| Crystal | Symmetry | System | Functional | Remark | Result | experiment |
|---|---|---|---|---|---|---|
| MgZn2O3 | P3m1, trigonal | neutral Zn vacancy defect (VZn) (site 4 of 4), 36-atom host supercell, chemical potentials taken from the elemental phases | vdW-DF-cx | doubtful: it includes the strain energy of another functional's geometry | E_f 6.16 eV | - |
| HfZrS4 | P-3m1, trigonal | neutral S vacancy defect (VS) (site 3 of 4), 36-site supercell | DFT (LDA) | - | total spin magnetic moment of the cell 0.000 Bohr magnetons; maximum atom-resolved spin moment 0.000 Bohr magnetons | - |
| Li7ZnSi4 | Cm, monoclinic | middle dopant–dopant configuration | DFT (LDA) | - | mean density of states in a window of roughly ±0.4 eV centred on EF 0.205 states/eV per atom | - |
| Hf2Ti2CN | Cmmm, orthorhombic | - | DFT-PBE | - | mean density of states in a window of roughly ±0.2 eV centred on EF 0.536 states/eV per atom | - |
| ilmenite cadmium metastannate | - | (11-20) slab, 5.5 Å thick layer | DFT-r2SCAN | - | EA 5.04 eV | - |
| In4Ga4P2Sb5As | Fmm2, orthorhombic | - | DFT-PBE | - | formation energy -0.15 eV atom⁻¹ | - |
| NaBi | - | (110) thin film, ~12 Å thick ({100} of the parent cubic lattice), outermost Na replaced by Li | PBE+rVV10L | doubtful | mean density of states in a window of roughly ±0.2 eV centred on EF 0.615 states/eV per atom | - |
| MgAg3 | - | (100) film, about 8 Å thick, with Ca for the outermost Mg | DFT-PBEsol | - | average nearest-neighbour interatomic distance 2.837 Å; geometric thickness (center to center of the outermost atoms) 7.125 Å; minimum distance d_min from a substitution site to any atom in the rest of the slab 3.064 Å | - |
| zinc-blende InSb | F-43m | - | DFT-PBEsol | doubtful: the k-mesh, or the interpolation on it, may be too coarse | Debye temperature from elastic wave velocities 156.3 K | Debye temperature = 200 K (calorimetric, limit at 0 K) |
| polar orthorhombic zirconium oxide | - | (100) slab, 7.9 Å thick layer | DFT-PBE | - | ionization potential (IP) 7.45 eV | - |
| rocksalt tin monotelluride | Fm-3m, cubic | - | r2SCAN+rVV10 | - | volume 31.7 Å^3/atom | volume = 31.45 Å³/atom (diffraction) |
| VSnS2Se2 | C2/m, monoclinic | 2D slab, 1 layer thick | PBE+D3(BJ) | - | theoretical band gap 0.00 eV | - |
| Nb6AsP5 | C2, monoclinic | Ti-for-Nb substitution (TiNb) (site 4 of 4), x_Ti = 16.7% | DFT-r2SCAN | - | theoretical electronic gap between occupied and empty levels 0.000 eV | - |
| Pt2GeSi | Pmn2_1, orthorhombic | (100) slab, 5.5 Å thick layer | DFT-PBEsol | - | work function Φ 4.84 eV | - |
| MoWSe6 | P4cc, tetragonal | - | DFT (LDA) | doubtful: it includes the strain energy of another functional's geometry | formation energy -0.08 eV atom⁻¹ | - |
| cubic tantalum(IV) carbide | - | - | DFT-PBE | - | mean density of states in a window of roughly ±0.4 eV centred on EF 0.316 states/eV per atom | - |